Simulation summary

Within rev-vdW-DF2, Ti6SiC2F6 in P-31m is found to have a formation energy from the elements of -2.05 eV/atom. Within DD-RSH-CAM, C₁₂H₁₀Br₂ZnN₂O₄ in P1̄, #2 is found to have a calculated lowest direct bandgap of 5.296 eV. Within DFT-PBEsol, B₂CuGeO₆ in R3̄, #148 is found to have a cell volume per atom of 8.7 Å³ per atom. AgBaFTe in P4/nmm, #129 (at the lattice parameters of EuAgTeF) was studied in DFT-PBEsol, where its Hill-averaged shear modulus GH equals 30.73 GPa, its E_VRH equals 82.59 GPa, its stiffness matrix element C11 equals 143.0 GPa, its stiffness matrix element C12 equals 77.77 GPa and its stiffness matrix element C13 equals 77.09 GPa. Within DFT (r2SCAN), Al₆NbTi in Cmme, #67 (at a pressure of 2 GPa) is found to have a R(589 nm) of 52.01 %, an index of refraction n for 589 nm light of 4.518, an extinction coefficient at 589 nm of 2.685, an index of refraction n for 193 nm light of 1.308 and an extinction coefficient at 193 nm of 3.288. Ni6CuAgGa4 in I4/mmm (+3% biaxial strain in the (100) plane, other dimensions held) was studied in DFT-PBEsol, where its D(E) averaged from about 0.4 eV below to about 0.4 eV above EF equals 0.538 states/eV per atom, its strain-induced change in total energy equals 24.21 meV atom⁻¹ and its average in-plane stress (tensile positive) equals 9.882 GPa. C₆H₁₈Si₂S in C2/c, #15 was studied in PET-MAD-S 1.6+D3(BJ) (machine-learned potential), where its formation energy from the elements equals -0.26 eV/atom. Within PET-OMAD-S+D3(BJ) (machine-learned potential), InGa3Se4Te2 in Cm is found to have a formation energy from the elements of -0.38 eV/atom. Within DFT (r2SCAN), O₆Pt₃Tc in Cmmm, #65 ((010) in-plane biaxial strain of +3%, no out-of-plane cell relaxation) is found to have a D(E) averaged from about 0.2 eV below to about 0.2 eV above EF of 0.321 states/eV per atom, a strain-induced change in total energy of 33.14 meV atom⁻¹ and an average in-plane stress (tensile positive) of 14.64 GPa. Ca2Rh in I4/mmm was studied in DFT-PBEsol, where its cell volume per atom equals 25.9 Å³ per atom. Within r2SCAN+D3(BJ), O₄S in C2/c, #15 is found to have a cell volume per atom of 14.7 Å³ per atom. Experiment gives O4S (F-43m) a volume of 17.67 Å³/atom (diffraction). Within optB88-vdW, AlCaMgSn₂ in I4̄m2, #119 is found to have a formation energy from the elements of -0.32 eV/atom.